formula  space group  system  method  remark  result  measured
Zn6SeS2Te3  P31m  -  DFT (PBEsol)  -  reciprocal of the direction-averaged inverse hole effective mass 0.220 m0; modulus of rigidity (Hill average) 26.40 GPa; Young's modulus E in the Hill approximation 68.86 GPa; elastic constant C11 95.12 GPa; elastic constant C12 42.41 GPa  -
As2FeAlSe6  R3m, no. 160  -  DFT-LDA  -  net spin moment 0.26 μB/atom  -
MgFeBO4  Pnma, no. 62  -  PBE+U  -  formation enthalpy -2.56 eV per atom  -
Y2AuCuSb4  P-4m2, no. 115  -  PET-MAD-S 1.6 (machine-learned potential)  -  formation enthalpy -0.70 eV per atom  -
PbCuTe2  P4/mmm, no. 123  -  MACE-MPA-0 (machine-learned potential)  -  min. optical phonon freq. at Γ (imag. as negative) -86.18 cm-1  -
Sr3ZnO4  Pm-3m, no. 221  -  HSE06 hybrid DFT  -  calculated bandgap 1.38 eV  -
rutile germanium(IV) oxide  P42/mnm, no. 136  -  DFT (PBE)  -  calculated direct gap Eg,dir 1.240 eV  band gap = 4.6 eV (rutile, single crystal, spectroscopic ellipsometry)
ZrNb2N3  Immm, no. 71  +2.4% isotropic strain within the (100) plane  BLYP  -  electronic DOS in a window of about ±0.2 eV centered on the Fermi energy 0.408 states/eV per atom; E_strained − E_unstrained 20.31 meV/atom; avg. in-plane stress (+ = tension) 11.04 GPa  -
Cd3SeTe2  P3m1, no. 156  -  DFT (PBEsol)  -  formation enthalpy -0.42 eV per atom  -
ordered GaP0.25As0.75  P3m1, no. 156  under 4.5 GPa  PW91  -  electron effective mass m* 0.10 m0  GaP0.25As0.75 (alloy, F-43m): electron mass = 0.15 m_e (5.7e+18 carriers per cm³, 300 K, n-type, reflectivity and Faraday rotation)
ordered HgS0.5Se0.5  P3m1, no. 156  -  revPBE+D3(BJ)  -  min. optical phonon freq. at Γ (imag. as negative) 11.39 cm-1  -
ideal β-cristobalite silicon(IV) oxide  -  -2% isotropic strain within the (110) plane  PW91  -  E_strained − E_unstrained 10.40 meV/atom; avg. in-plane stress (+ = tension) -4.750 GPa  -
Si8C5Ge3  Pm, no. 6  under 5 GPa  TPSS  -  electronic DOS in a window of about ±0.4 eV centered on the Fermi energy 0.181 states/eV per atom  -
NbW2MoS8  P3m1, no. 156  under 1 GPa  GFN1-xTB (tight binding)  -  electronic DOS in a window of about ±0.4 eV centered on the Fermi energy 0.257 states/eV per atom  -
TaSbO5  I4mm, no. 107  -  mBJ  doubtful  reciprocal of the direction-averaged inverse hole effective mass 1.732 m0  -
Sc3InGaN5  Cm  +1.2% biaxial strain in the (001) plane  PET-OMat-S (machine-learned potential)  -  volume per atom 11.7 A^3/atom  -
ordered Ga0.25Al0.75N  P-4m2, no. 115  -3.6% isotropic strain within the (110) plane  CHGNet 0.3.0 (machine-learned potential)  without LO-TO splitting  highest optical phonon frequency at Γ 721 cm-1  -
ordered ZrSi0.5Ge0.5  Pmmm, no. 47  -  PW91  -  volume per atom 19.0 A^3/atom  -
GeSc2Te4  I-4m2, no. 119  -  SevenNet-0 (machine-learned potential)  -  min. optical phonon freq. at Γ (imag. as negative) 17.02 cm-1  -
ordered InTe0.5Se0.5  R3m, no. 160  -  PET-OMAD-S+D3(BJ) (machine-learned potential)  without LO-TO splitting  highest optical phonon frequency at Γ 213 cm-1  -
Ag5CuSn2  Pm, no. 6  uniaxial [001] strain of -1%  DFT-LDA  -  distance from copper to the furthest atom in its first coordination sphere 2.957 angstrom; average transverse strain 0.441 %  -
CoCu3  P-6m2, no. 187  -  DFT-LDA  doubtful: it includes the strain energy of another functional's geometry  formation enthalpy 0.12 eV per atom  -
SrAgPO4  Cmcm, no. 63  -  MACE-MPA-0+D3(BJ) (machine-learned potential)  -  modulus of rigidity (Hill average) 22.15 GPa; Young's modulus E in the Hill approximation 61.16 GPa; ν_VRH 0.380; longitudinal sound velocity vl (polycrystalline) 4.872 km/s; transverse sound velocity vt of the polycrystalline aggregate 2.140 km/s; Debye temperature derived from elastic moduli 296.8 K  -
SnSi11  C222, no. 21  +0.75% isotropic strain within the (001) plane  DFT (PBEsol)  -  volume per atom 16.2 A^3/atom  -
AuNi6Al  P4/mmm, no. 123  -  EAM (force field)  -  bulk modulus 125 GPa  -
PbSe  -  sheet, +2.4% biaxial strain in its plane  DFT (PBEsol)  -  E_vac − E_CBM 3.42 eV  -
germanous oxide  -  two-dimensional crystal  PW91  -  E_vac − E_CBM 3.02 eV  -
Ag2S  Cmcm  -0.5% biaxial strain in the (001) plane  MACE-MPA-0 (machine-learned potential)  doubtful: it relaxed to a cell whose proportions differ from the given one's by over 8%  min. optical phonon freq. at Γ (imag. as negative) 42.80 cm-1  -
SrHfH6  C2/m, no. 12  -  PET-MAD-S 1.6 (machine-learned potential)  -  formation enthalpy -0.34 eV per atom  -
AlB2N3  Cm, no. 8  under 4 GPa  mBJ  -  calculated bandgap 3.72 eV  -
TaWN2  P-3m1, no. 164  -  DFT (PBE)  -  electronic DOS in a window of about ±0.2 eV centered on the Fermi energy 0.416 states/eV per atom; mean magnitude of the group velocity on the Fermi surface 5.896 10⁵ m/s  -
Ag3Cu3Sn2  Pm, no. 6  -  DFT (PBEsol)  -  volume per atom 16.3 A^3/atom  -